DFT results

Calculations on Bi3SbTe6 (R3m) with r²SCAN+rVV10 yield a calculated density of 7.276 g/cm^3, a mean nearest-neighbor separation of 3.085 Å, a lattice constant a of 4.372 Å, a unit cell dimension c of 62.62 Å and an average distance from the Sb site to its 6 nearest neighbors of 3.103 Å.
With GLLB-SC, we obtain for MgHg2Zn3Te6 (magnesium mercury zinc telluride) (P3m1) a me* of 0.06 m0.
With DFT-PBEsol, we obtain for Sr2CoPt3Si4 (strontium cobalt platinum silicide) (P-4m2) a formation energy from the elements of -0.85 eV/atom.
Calculations on Sr2Ni2SiGe5 (Amm2) with DFT-PBEsol yield a near-Fermi-level density of states (DOS, window half-width ≈ 0.2 eV) of 0.369 states/eV per atom.
With rMGGAC, we obtain for TaP (tantalum phosphide) (I41md) (+1.5% biaxial strain in the (100) plane) an optical reflectivity at a wavelength of 589 nm of 45.76 %, a refractive index at 589 nm of 3.845, an imaginary refractive index (589 nm) of 2.209, a refractive index at 193 nm of 2.447 and an imaginary refractive index (193 nm) of 2.387.
With HSE06+D3, we obtain for C18H12N4 (P-1) a me* of 1.67 m0.
With DFT-HSE06, we obtain for Co2Cu2In2BiSb (P1) (P1 order with 50% unlike pairs) (remark: doubtful: it includes the strain energy of another functional's geometry) an energy difference ΔE with respect to the Pm ordered configuration of -6.970 meV per atom.
Calculations on β-PbO2 (P42/mnm) (+4.5% shear strain between [001] and [110]) with DFT-r2SCAN yield a theoretical band-gap energy of 0.00 eV. As measured, unstrained PbO2 (β, P42/mnm) has an optical gap of 1.7 eV.
Calculations on the Ti-Ta-Co compound Ti2TaCo (Ama2) (on the lattice of Ti2TaIr) with DFT (LDA) yield a near-Fermi-level density of states (DOS, window half-width ≈ 0.2 eV) of 1.275 states/eV per atom.
Calculations on the La-Ru-Sn compound La3RuSn (Pm-3m) (at 2 GPa) with PBEsol+DMFT yield a theoretical band-gap energy of 0.00 eV.
Calculations on MgCd2Sc6Al3 (C2/m) (on the lattice of MgCd2Sc6In3) with DFT-PBEsol yield a Debye temperature (elastic) of 351.9 K.
With BEEF-vdW, we obtain for KNiGaF6 (P312) a magnetization M of 0.22 μ_B/atom.
With DFT-r2SCAN, we obtain for LuAuO2 (lutetium gold oxide) (R-3m) a theoretical smallest valence-to-conduction band gap at the same k-point of 2.950 eV.
Calculations on stishovite (SiO2) (P42/mnm) with SCAN yield a theoretical band-gap energy of 6.32 eV. In the lab, it shows an optical gap of 8.75 eV (single crystal, 290 K, optical absorption threshold).
With DFT-PBEsol, we obtain for the La-Gd-Ni-Ga compound LaGdNi4Ga2 (P-6m2) a calculated density of 8.232 g/cm^3, a mean nearest-neighbor separation of 2.513 Å, a lattice constant a of 4.131 Å, a unit cell dimension c of 9.151 Å and an average distance from the Gd site to its 14 nearest neighbors of 3.037 Å.
With r²SCAN+D3(BJ), we obtain for C20H12N4NiS8 (P-1) (at 2 GPa) a magnetization M of 0.02 μ_B/atom.
Calculations on Mn3Pt2PdNi2 (Pmmm) with DFT-PBEsol yield a mean atomic volume of 13.1 Å^3/atom.
Calculations on the U-Ru-Al compound URuAl5 (P4/mmm) with DFT-PBEsol (remark: not the ground state) yield a compression modulus of 114 GPa.
With mBJ, we obtain for Cs2Cu2Cd2Se3S (Cm) (+2.25% uniaxial strain along [100], other dimensions held) a theoretical smallest valence-to-conduction band gap at the same k-point of 2.299 eV.
Calculations on Rb2TeO4 (I4/mmm) with DFT (LDA) yield a me* of 0.69 m0.
With DFT-PBEsol, we obtain for Mn4FeAl2O (manganese iron aluminum oxide) (P-3m1) a magnetization M of 0.95 μ_B/atom.
Calculations on C6H14Fe2N4O4Se2 (P-1) with rVV10 yield a formation energy from the elements of -0.26 eV/atom.
With r²SCAN+D3(BJ), we obtain for PdHBr6 (C2/m) a calculated density of 4.687 g/cm^3, a mean nearest-neighbor separation of 2.178 Å, a lattice constant a of 6.511 Å, a b-axis length of 11.45 Å, a unit cell dimension c of 6.318 Å and a β (conventional cell) of 118.0 deg.
Calculations on MgZn4O5 (magnesium zinc oxide) (Immm) (+2% biaxial strain in the (001) plane, other dimensions held) with DFT-r2SCAN yield a strain energy of 10.19 meV per atom and a mean biaxial stress (tension positive) of 8.088 GPa.